DFT results

- h-BN (P63/mmc): GW (G0W0 from PBE) computed smallest direct gap 4.915 eV; vs expt.: BN (hexagonal (layered), P63/mmc): smallest direct gap 6.42 eV (film, 300 K, photocurrent excitation spectroscopy)
- HfSnO₄ (Cmmm), +3% biaxial strain in the (001) plane: HSE06 computed smallest direct gap 3.575 eV